Calculated properties

6H-ZnS in P63mc, +1% biaxial strain in the (10-10) plane
functional: HSE
mean atomic volume: 20 A^3/atom
observed: unstrained ZnS (10-layer polytype, P63mc): volume = 19.76 Å³/atom (diffraction)

cubic LiLaNiSi in F$\bar{4}$3m
functional: r²SCAN
mean atomic volume: 17 A^3/atom

β-YDS in C2/m
functional: MACE-MPA-0 (machine-learned potential)
mean atomic volume: 13 A^3/atom
observed: volume = 12.91 Å³/atom (100 K, diffraction)

rhombohedral Pb$_2$BiI in R$\bar{3}$m
functional: HSE
mean atomic volume: 37 A^3/atom

trigonal PbCd$_2$SeTe$_2$ in P3m1, at 2 GPa
functional: HSE
mean atomic volume: 35 A^3/atom

C6H6In2F2Se4 in P-1, at 1 GPa
functional: HSE06+D3
mean atomic volume: 16 A^3/atom

rhombohedral Pb$_4$ZnS$_2$Se$_3$ in R$\bar{3}$m
functional: GGA-PBEsol
mean atomic volume: 25 A^3/atom

U2Rh2Sn in P4/mbm
functional: GGA-PBEsol
mean atomic volume: 20 A^3/atom

zircon-type scandium orthovanadate in I4$_1$/amd, (001) biaxial strain, ε = +1%
functional: r²SCAN
mean atomic volume: 12 A^3/atom
observed: unstrained ScVO4 (I41/amd): volume = 11.79 Å³/atom (296 K, diffraction)

tetragonal TiFe$_2$In in P4/mmm, spin spiral, turn angle 90°
functional: GGA-PBEsol
mean atomic volume: 14 A^3/atom

orthorhombic elemental bromine in Cmce
functional: r2SCAN+D3(BJ)
mean atomic volume: 31 A^3/atom
observed: volume = 32.57 Å³/atom (123 K, diffraction)

monoclinic C$_6$H$_{14}$Se$_5$ in C2, at 3 GPa
functional: rVV10
mean atomic volume: 11 A^3/atom

La2Si2O7 in Fd-3m
functional: MACE-MPA-0 (machine-learned potential)
mean atomic volume: 11 A^3/atom
observed: La2Si2O7 (P-1): volume = 13.17 Å³/atom (diffraction)

tetragonal Al$_3$N$_2$As in I$\bar{4}$m2
functional: PET-OMAD-S (machine-learned potential)
mean atomic volume: 14 A^3/atom

CH4As2Te in P21/c
functional: r2SCAN+D3(BJ)
mean atomic volume: 19 A^3/atom

IrPt3 in Pm-3m
functional: r²SCAN
mean atomic volume: 15 A^3/atom

orthorhombic CdHgZn$_3$Se$_5$ in Imm2, (001) biaxial strain, ε = +1%
functional: r²SCAN
mean atomic volume: 25 A^3/atom

tetragonal HfFePd$_6$ in P4/mmm
functional: GGA-PBEsol
remark: not the ground state
mean atomic volume: 15 A^3/atom

cubic tantalum monophosphide in Fm$\bar{3}$m
functional: HSE
mean atomic volume: 16 A^3/atom

orthorhombic Y$_3$HfN$_4$ in Cmmm
functional: r²SCAN
mean atomic volume: 14 A^3/atom

triclinic C$_{12}$H$_4$I$_4$O$_2$S$_4$ in P$\bar{1}$, at 4.5 GPa
functional: rVV10
mean atomic volume: 14 A^3/atom
observed: C12H4I4O2S4 (P-1) at ambient pressure: volume = 17.76 Å³/atom (300 K, diffraction)

CsRbCu2F6 in I422, at 4 GPa
functional: r²SCAN
mean atomic volume: 14 A^3/atom

L10 titanium monoaluminide
functional: HSE
mean atomic volume: 16 A^3/atom

monoclinic PtIrGeSi in Pm, (010) biaxial strain, ε = +0.75%
functional: PET-OMAD-S (machine-learned potential)
mean atomic volume: 15 A^3/atom

tetragonal NiCu$_2$Al$_3$ in P4/mmm
functional: r²SCAN
mean atomic volume: 12 A^3/atom

orthorhombic CuCo$_5$ in Cmmm
functional: GGA-PBEsol
mean atomic volume: 11 A^3/atom

cubic triiron silicide in Fm$\bar{3}$m, ferromagnetic (110) planes stacked antiferromagnetically
functional: MS1
mean atomic volume: 11 A^3/atom
observed: Fe3Si (Fm-3m): volume = 11.34 Å³/atom (diffraction)

rhombohedral Cd$_3$Hg$_2$SSe$_4$ in R3m
functional: Stillinger-Weber (force field)
mean atomic volume: 27 A^3/atom

TaMo2B2 in P4/mbm, +1.6% biaxial strain in the (001) plane
functional: HSE
mean atomic volume: 12 A^3/atom

cubic Ta$_7$Ni in Im$\bar{3}$m
functional: LDA
mean atomic volume: 16 A^3/atom

ScIn3N4 in Pm-3m
functional: PET-OMAD-S (machine-learned potential)
mean atomic volume: 12 A^3/atom

orthorhombic MnCu$_3$Te$_2$Se$_2$ in Cmm2
functional: HSE
mean atomic volume: 24 A^3/atom